Calculated properties

r²SCAN predicts that AlPt4Ni3 (I4/mmm, tetragonal) has a volume of 13 Å³ per atom. HSE06 gives Ca2GeO4 (Fd-3m) a volume of 13 Å³ per atom. Experimentally, Ca2GeO4 (Pnma) has a volume of 14.46 Å³/atom (295 K, diffraction). r2SCAN+rVV10 predicts that the (0001) surface plane of As14Te13S8 (R-3, rhombohedral) has an ionization energy of 5.0 eV. r²SCAN predicts that AlInMnSe4 (I-4, tetragonal) has a volume of 27 Å³ per atom. r²SCAN gives AlAuHf (P-6m2, hexagonal) an elongation of the equilibrium shape of 1, a flatness of the equilibrium shape of 1.165, a share of the equilibrium shape on its main form of face of 52 %, a mean surface energy of the equilibrium shape of 1.80 J/m², a formation energy of a 5 nm particle of -0.344 eV per atom and a sphericity of the equilibrium shape of 0.96. r2SCAN+U predicts that Na32Mn7TaO32 (P1) has a bulk modulus of 57 GPa. DD-RSH-CAM with spin-orbit coupling predicts that Zn4CdTe5 (I-4, tetragonal) has a calculated excess of the least direct gap over the band gap by DD-RSH-CAM of 0.00 eV. r2SCAN+rVV10 predicts that the (010) surface plane of LiSiF5 (P-1, triclinic) has a surface energy of 0.4 J/m². r2SCAN+rVV10 predicts that Bi3La4Te (R-3m, rhombohedral) has a magnetic moment of 0.0 μB per atom. BEEF-vdW gives Cu3Ni (Pm-3m, cubic) a magnetic moment of 0.0 μB per atom. r²SCAN gives AlAgV (P4/nmm, tetragonal) a magnetic moment of 0.0 μB per atom. r²SCAN predicts that Sn3Sr4O10 (Pbca, orthorhombic) has a formation energy of -2.5 eV per atom. RPA, on RPBE's structures gives the (11-20) surface plane of Sn2AuPd2 (P3m1, trigonal) an adsorption energy of H in the RPA of -0.01 eV, an adsorption energy of CO in the RPA of -0.56 eV and an adsorption energy of H less that of CO in the RPA of 0.55 eV. r²SCAN predicts that the (112) surface plane of Fe2SmSiC (Cmcm, orthorhombic) has a surface energy of 1.6 J/m². r2SCAN+rVV10 gives the (10-10) surface plane of Mo3GaTe3 (P63/m, hexagonal) a surface energy of 0.2 J/m². HSE06 gives Pr2Sn2O7 (Fd-3m) (remark: 4f levels left out) a calculated least direct gap of 4.46 eV. r²SCAN gives the (001) surface plane of NiMo12Si3 (Pmmm, orthorhombic) (remark: on the Mo2Si side of (001), next to Mo) a barrier to splitting adsorbed NH3 in r2SCAN of 0.51 eV, an energy of NH3's fragments side by side in r2SCAN of -2.14 eV and a transition-state energy for splitting NH3 in r2SCAN of -0.694 eV. a calculation of Ce³⁺'s light (PBEsol ΔSCF and a learned potential's force constants) gives CaKI3 (Cmcm, orthorhombic) a width of each of Ce³⁺'s two emission bands at 300 K of 155 meV. r²SCAN predicts that Bi2GeO5 (Cmc21, orthorhombic) has a density of 8.09 g/cm³, an energy above competing phases of 9 meV/atom and a cohesive energy of 4.36 eV/atom. r²SCAN gives Ba2CaB2O6 (C2/m, monoclinic) a density of 4.72 g/cm³, an energy above competing phases of -35 meV/atom and a cohesive energy of 6.31 eV/atom. r²SCAN predicts that Mo2ZnO7 (P21, monoclinic) has a shear modulus of 15 GPa and a Young's modulus of 33 GPa. r2SCAN+rVV10 gives zinc-blende BeTe a shear modulus of 43 GPa and a Young's modulus of 104 GPa. r2SCANh predicts that Be16Si16As31N (C2, monoclinic) has a volume of 18 Å³ per atom. r²SCAN predicts that BeCo2B2 (P4/mbm, tetragonal) has a bulk modulus of 269 GPa.